Calculated properties

Crystal & Symmetry & Case & expt. & Functional & Result \\
\hline
TaNO & C2/m & -0.8% biaxial strain in the (001) plane & unstrained TaNO (C2/m): smallest direct gap 2.59 eV (powder, optical) & PBEsol & computed minimum direct band gap 2.486 eV \\
CoGa & P213 & - & - & LDA & mean density of states in a window of roughly ±0.2 eV centred on EF 1.015 states/eV per atom; largest local magnetic moment (spin contribution) 0.000 μ_B; spin polarization near the Fermi level -33.66 % \\